Simulation summary

orthorhombic LiGeNbO₅ (space group Pnma) by r2SCAN meta-GGA => net magnetization 0.00 μ_B/atom
La24MnPdCu22Bi32 (space group I-4) by r2SCAN+rVV10 (remark: the magnetic order is undecided) => net magnetization 0.06 μ_B/atom
monoclinic Nb₂Ni₅Cu (space group Pm) by r2SCAN meta-GGA => modulus of rigidity 82 GPa, Young's modulus 220 GPa
CdVO3Cl (space group Pnma) by r2SCAN+rVV10 => formation energy per atom -2.00 eV/atom
rhombohedral Y₅Zr₄N₈F₂ (0001) surface (space group R-3m) by r2SCAN+rVV10 => specific surface energy 0.26 J/m2
orthorhombic La₂Pb₅Sn₃ (space group Cmmm) by r2SCAN meta-GGA => formation energy per atom -0.34 eV/atom
AgGaSeS (space group Cc), P on S's site by the study of a defect (r2SCAN, along one configuration coordinate) => room-temperature linewidth of the acceptor emission band 0.21 eV
tetragonal Sr₄SmAsS₄ (space group I4/m) by the Hubbard-I limit (on PBEsol, with multiplets scaled to measurement) => f-ion valence in the Hubbard-I approximation 3, VB → f electron transfer energy in the Hubbard-I limit 1.8 eV
orthorhombic Y₅Ag₂Sb₂ (100) surface (space group Cmce) by r2SCAN+rVV10 => specific surface energy 0.89 J/m2
orthorhombic Tb₃BiO₇ (space group Cmcm) by the study of doping limits (r2SCAN, against HSE06's band edges) => p-type pinning energy relative to the VBM 1.06 eV, n-type pinning energy below the CBM 0.83 eV
chalcopyrite ZnSnN2 (space group I-42d) by the study of doping limits (r2SCAN, against HSE06's band edges) => p-type pinning energy relative to the VBM 0.86 eV, n-type pinning energy below the CBM -1.14 eV
triclinic Mn₁₁Fe₂Co₂₅ (space group P-1) by r2SCAN meta-GGA => theoretical density 8.21 g cm⁻³, decomposition energy (negative if stable) 68 meV atom⁻¹, cohesive energy 4.38 eV/atom, density of states at the Fermi energy 0.52 per eV per atom
zinc-blende ZnSe (space group F-43m) by r2SCAN+rVV10 => formation energy per atom -0.83 eV/atom; vs measured: formation enthalpy = -0.8447 eV/atom (298 K)
hexagonal MnRhP (20-21) surface (space group P-62m) by r2SCAN meta-GGA => specific surface energy 1.41 J/m2
monoclinic Cu₂MgSiTe₄ (space group Pc) by HSE06 with spin-orbit coupling => calculated bandgap energy 1.18 eV
rhombohedral SrCa₃Sn₆Ge₂P₈ (space group R-3m) by r2SCAN meta-GGA => net magnetization 0.00 μ_B/atom